Calculations on Ti2Sn3Si [Pmma] with r²SCAN yield a formation energy of -0.2 eV per atom.

With r²SCAN, we obtain for Sr2Ag3In [Cm] a formation energy of -0.3 eV per atom.

Calculations on AgMgGaTe3 [Cm] with r²SCAN+rVV10 yield a formation energy of -0.5 eV per atom.

With r²SCAN+rVV10, we obtain for Sn3Te4 [No. 221] a formation energy of -0.1 eV per atom.

With HSEsol, we obtain for In3AlP4 [No. 215] a formation energy of -0.4 eV per atom.

Calculations on Cs2AgZn2 [No. 166] with r²SCAN+rVV10 yield a formation energy of 0.0 eV per atom.

With r²SCAN+rVV10, we obtain for wurtzite InP [No. 186] a formation energy of -0.3 eV per atom. Measurements on InP (F-43m) find a formation enthalpy of -75 kJ/mol, or -0.39 eV/atom (298 K, thermochemical tables).

Calculations on La2GdO3 [No. 71] with r²SCAN yield a formation energy of -3.0 eV per atom.

With r²SCAN+U, we obtain for Ca4Y2Al7Cr2SiO24 [P1] a formation energy of -3.2 eV per atom.

Calculations on Sr3Si9B36C [R3m] with r²SCAN yield a formation energy of -0.2 eV per atom.

With r²SCAN+rVV10, we obtain for Au2InGa2 [No. 164] a formation energy of -0.2 eV per atom.

Calculations on Cd2Sn2Sb3P [No. 5] with HSEsol yield a formation energy of -0.1 eV per atom.

With HSE, we obtain for La2ZrO5 [No. 62] a formation energy of -3.6 eV per atom.

With r²SCAN+U, we obtain for Sc3VO6 [No. 206] a formation energy of -3.6 eV per atom.

Calculations on MnI2·2H2O [C2/m] with r²SCAN yield a formation energy of -1.0 eV per atom. As measured, MnI2(H2O)2 (phase not stated) has a formation enthalpy of -201.4 kcal/mol (298 K).

With r²SCAN, we obtain for Ca2MnZn2As2O2 [No. 139] a formation energy of -1.5 eV per atom.

With r²SCAN, we obtain for α-Eu2GeS4 a formation energy of -1.6 eV per atom.

Calculations on Ho3IrB7 [No. 63] with r²SCAN yield a formation energy of -0.7 eV per atom.

With r²SCAN+rVV10, we obtain for HfGe2O6 [No. 162] a formation energy of -2.5 eV per atom.

With r²SCAN+rVV10, we obtain for Sc6Sb5Te [No. 12] a formation energy of -1.2 eV per atom.

With HSE, we obtain for Sr2Zn3O5 [No. 38] a formation energy of -1.9 eV per atom.

With r²SCAN+rVV10, we obtain for Y3BCl3 [I4132] a formation energy of -1.8 eV per atom.

Calculations on TiW3N4 [No. 221] with r²SCAN yield a formation energy of -0.3 eV per atom.

With r²SCAN, we obtain for AgZn2GaS4 [No. 31] a formation energy of -0.8 eV per atom.

Calculations on full-Heusler ScNi2Sn with r²SCAN yield a formation energy of -0.5 eV per atom.

With r²SCAN+rVV10, we obtain for MgB2O4 [No. 15] a formation energy of -2.8 eV per atom.

Calculations on Ti5VFe4 [No. 166] with r²SCAN yield a formation energy of -0.2 eV per atom.

Calculations on Rb2TeS4 [No. 14] with r²SCANh yield a formation energy of -0.7 eV per atom.

Calculations on Sr3Ta2O8 [No. 15] with HSE yield a formation energy of -3.1 eV per atom.

With r²SCAN, we obtain for SmAlO3 perovskite a formation energy of -3.6 eV per atom. In the lab, SmAlO3 (Pnma) shows a formation enthalpy of -1790 kJ/mol (perovskite, 298 K).

With r²SCAN, we obtain for AcPd2Si2 [No. 15] a formation energy of -0.9 eV per atom.

Calculations on AgCuCdSiSe4 [No. 82] with r²SCAN yield a formation energy of -0.5 eV per atom.